Calculated properties

| formula | space group | case | functional | remark | result | expt. |
|---|---|---|---|---|---|---|
| Ti3Mo3Co7 | R3m | -0.75% biaxial strain in the (11-20) plane | PET-OMAD-S (machine-learned potential) | - | average volume per atom 12.2 Å³/atom | - |
| AgPd6AuSn4 | C2/m | -2% biaxial strain in the (001) plane | DFT (PBE) | - | average DOS within approximately ±0.4 eV of the Fermi level 0.339 states/eV per atom | - |
| Ti₃Co₃SnSi₂ | P6̄2m | - | DFT (r2SCAN) | - | average volume per atom 14.0 Å³/atom | - |
| Re | P6₃/mmc | - | DFT (PBEsol) | - | average volume per atom 14.5 Å³/atom | - |
| ordered MnP₀.₅As₀.₅ | Pmn2₁ | ε_biax = -3% in the (001) plane | DFT (PBEsol) | doubtful | total energy per atom referenced to zero strain 23.07 meV/atom | - |
| Ba₄PbSn₅O₁₅ | P4/mmm | +6.75% shear deformation between [100] and [001] | DFT (r2SCAN) | - | total energy per atom referenced to zero strain 19.94 meV/atom; stress in shear 6.758 GPa | - |
| Be3AlPBi2 | P-6m2 | - | RPBE | - | average DOS within approximately ±0.2 eV of the Fermi level 0.240 states/eV per atom | - |
| Li2AuBi | F-43m | - | DFT (PBEsol) | - | computed band-gap energy 0.00 eV | - |
| ordered Zn₀.₅Hg₀.₅La₂Se₄ | I4̄ | - | PET-MAD-S 1.6 (machine-learned potential) | - | modulus of rigidity (Hill average) 16.45 GPa; Young's modulus (Voigt–Reuss–Hill average) 43.93 GPa; elastic stiffness constant C11 71.92 GPa; elastic stiffness constant C12 21.28 GPa; elastic stiffness constant C13 35.71 GPa; elastic stiffness constant C33 73.87 GPa | - |
| PbCdSe₂ | P6̄m2 | - | PBE+D3(BJ) | - | cell length a 4.327 Å; unit-cell edge length c 16.58 Å; calculated density 5.900 g cm⁻³; average nearest-neighbour interatomic distance 2.707 Å | - |
| ordered HfSTe₀.₇₅Se₀.₂₅ | - | freestanding sheet, using the Ti₄S₄Te₃Se cell parameters | DFT (LDA) | - | average DOS within approximately ±0.2 eV of the Fermi level 0.290 states/eV per atom | - |
| TaP | P6̄m2 | under an applied pressure of 10 GPa | r2SCAN+rVV10 | - | average DOS within approximately ±0.2 eV of the Fermi level 0.131 states/eV per atom | - |
| body-centered cubic Au | - | - | DFT (PBE) | - | average DOS within approximately ±0.2 eV of the Fermi level 0.292 states/eV per atom; mean Fermi speed 13.76 10⁵ m/s; elastic stiffness constant C11 133.8 GPa; elastic stiffness constant C12 143.1 GPa; elastic stiffness constant C44 55.50 GPa | - |
| δ-WN | P-6m2 | +3.6% uniaxial strain along [1-100] | DFT (LDA) | - | average volume per atom 10.1 Å³/atom | unstrained WN (P-6m2): volume = 10.23 Å³/atom (diffraction) |
| LiCuH₂ | P4/mmm | - | optB88-vdW | - | average DOS within approximately ±0.2 eV of the Fermi level 0.059 states/eV per atom | - |
| Mg₂ZnO₃ | P3̄m1 | uniaxially strained by -0.8% along [11̄00] | MACE-MPA-0 (machine-learned potential) | - | average volume per atom 9.8 Å³/atom | - |
| Sn2SSe | P4/mmm | +1.6% uniaxial strain along [100], other dimensions held | DFT (PBEsol) | without LO-TO splitting | ω_max(Γ) 98 cm-1 | - |
| Hf₃ZrC₃O | Pmmm | - | DFT (r2SCAN) | - | calculated density 11.37 g cm⁻³; average nearest-neighbour interatomic distance 2.279 Å; cell length a 3.272 Å; cell length b 4.597 Å; unit-cell edge length c 6.589 Å; avg. NN distance at the O site (6 neighbors) 2.368 Å | - |
| Tl₃PBr₆ | Fm3̄m | - | DFT (PBE) | - | average volume per atom 36.0 Å³/atom | - |
| MgZnSi2As4 | I-4 | -3.6% uniaxial strain along [110], other dimensions held | PW91 | - | computed lowest direct bandgap 1.139 eV | - |
| ordered Ba₀.₅Ca₀.₅TiO₃ | R3m | - | DFT (PBEsol) | - | cell length a 5.545 Å; unit-cell edge length c 13.73 Å; calculated density 5.030 g cm⁻³; average nearest-neighbour interatomic distance 2.016 Å | - |
| ordered Sn₀.₂₅Ge₀.₆₂₅Si₀.₁₂₅ | P3m1 | +1.12% shear deformation between [112̄0] and [11̄00] | GFN1-xTB (tight binding) | - | total energy per atom referenced to zero strain 0.238 meV/atom; stress in shear 0.233 GPa | - |
| ordered WSe₀.₂₅Te₁.₇₅ | P3m1 | uniaxially strained by -1% along [11̄00] | rev-vdW-DF2 | - | average volume per atom 24.7 Å³/atom | - |
| ordered Ge₀.₅Sn₀.₅MoTe₃ | R3 | - | DFT (LDA) | - | average DOS within approximately ±0.2 eV of the Fermi level 1.298 states/eV per atom; maximum local spin moment 0.000 μ_B | - |